Formula, Symmetry, System, experiment, Functional, Remark, Result
CdTe, "Pnma, orthorhombic", -, CdTe (F-43m): volume = 34.01 Å³/atom (diffraction), r2SCAN, -, volume 35.1 Å³ per atom
NaMgTlF4, I4mm, -, -, PBEsol, without LO-TO splitting, highest zone-center phonon frequency 501 cm⁻¹
SnCoGe, "F4̄3m, cubic", -, -, PET-OMAD-S (machine-learned potential), -, shear modulus (Hill average) 37.87 GPa; Young's modulus (Hill average) 102.4 GPa; elastic constant C11 187.6 GPa; elastic constant C12 79.24 GPa; elastic constant C44 29.70 GPa; Poisson's ratio (Hill average) 0.352
HfZrCu, "P4/mmm, tetragonal", -, -, r2SCAN, -, density 9.748 g/cm³; mean distance to the nearest neighbour 2.842 Å; lattice constant a 3.186 Å; lattice constant c 11.18 Å; mean distance from the Zr site to its 13 nearest neighbours 3.084 Å
BaGa₂B₂O₇, "R32, rhombohedral", -, -, HSE06+BSE, -, binding energy of the lowest direct exciton 1.378 eV; energy of the lowest bright exciton 4.396 eV; refractive index at 589 nm with excitons 1.694
Rb₂N₂F, "C2/m, monoclinic", -, -, optPBE-vdW, -, calculated band gap 0.00 eV
Nb₃TiC₂Sn₂, "P3m1, trigonal", -, -, PET-OMAD-S (machine-learned potential), -, lowest optical phonon at the zone centre (negative if imaginary) 72.49 cm⁻¹
ordered Cd₀.₄Zn₀.₆O, "Cm, monoclinic", "+2.4% [100] uniaxial strain, lateral dimensions fixed", -, PBEsol, -, lowest optical phonon at the zone centre (negative if imaginary) 58.94 cm⁻¹
AgSr2LaSe4, P2/m, -, -, r2SCAN, -, density 5.309 g/cm³; mean distance to the nearest neighbour 3.035 Å; lattice constant a 7.425 Å; lattice constant b 4.384 Å; lattice constant c 7.535 Å; β of the conventional cell 109.8 °
Zr₂Ni₂Sn, "Cmmm, orthorhombic", (010) in-plane biaxial strain of +0.75%, -, r2SCAN, -, "density of states within about 0.2 eV of the Fermi level 0.595 states/eV per atom; energy relative to the unstrained cell 1.417 meV/atom; mean in-plane stress, positive in tension 1.707 GPa"
PdGaO2, R-3m, -, -, r2SCAN, -, density of states within about 0.4 eV of the Fermi level 0.141 states/eV per atom
ordered Si₀.₅Ge₀.₁₂₅Sn₀.₃₇₅, "Cm, monoclinic", -, -, LDA, -, lowest optical phonon at the zone centre (negative if imaginary) 60.58 cm⁻¹
W2IrPt, Cmmm, -, -, r2SCAN, -, density of states within about 0.2 eV of the Fermi level 0.548 states/eV per atom; mean Fermi velocity 5.047 10⁵ m/s; shear modulus (Hill average) 186.2 GPa; Young's modulus (Hill average) 472.8 GPa; Poisson's ratio (Hill average) 0.269; longitudinal speed of sound in a polycrystal 5.335 km/s
PbMg4S3Se2, C2/m, -, -, PBEsol, -, mean electronic relative permittivity 7.682; long-wavelength refractive index (mean over directions) 2.772
Sr₂AuNi₂, "Immm, orthorhombic", -, -, PET-OMat-S (machine-learned potential), without LO-TO splitting, highest zone-center phonon frequency 151 cm⁻¹
V3Pd, Pm-3n, on the lattice of V3Ni, "unstrained V3Pd (A15, Pm-3n): band gap = 0 eV (a metal, no gap)", BEEF-vdW, -, calculated band gap 0.00 eV
TaW₂Mo₅, "I4/mmm, tetragonal", -, -, r2SCAN, -, resistivity from phonons at 300 K (in the basal plane) 4.639 μΩ cm; resistivity from phonons at 300 K (along c) 4.608 μΩ cm; electron-phonon coupling constant λ 0.265; electrons' mean free path at 300 K 19.00 nm
ordered LiTa₀.₅Nb₂.₅O₈, "P1, triclinic", -, -, vdW-DF2, -, calculated smallest direct gap 2.899 eV
ordered Cd₀.₈Hg₀.₂Se, "R3m, rhombohedral", -, -, r2SCAN, -, mean electron effective mass 0.06 electron masses
Au4CuSn3, Pmm2, -, -, r2SCAN, -, formation energy -0.03 eV per atom
CaRh3SiGe, P-6m2, -, -, LDA, -, formation energy -0.83 eV per atom
Ba₂GaSbO₆, "Fm3̄m, cubic", -, -, PBEsol, -, mean electron effective mass 0.13 electron masses
Sr₂MnSeO₆, "I4/m, tetragonal", lattice fixed to that of Sr₂MnTeO₆, -, PET-OMat-S (machine-learned potential), without LO-TO splitting, highest zone-center phonon frequency 576 cm⁻¹
ordered In₀.₄Ga₀.₆As₀.₂P₀.₈, "Imm2, orthorhombic", -, -, PBEsol, -, bulk modulus 74 GPa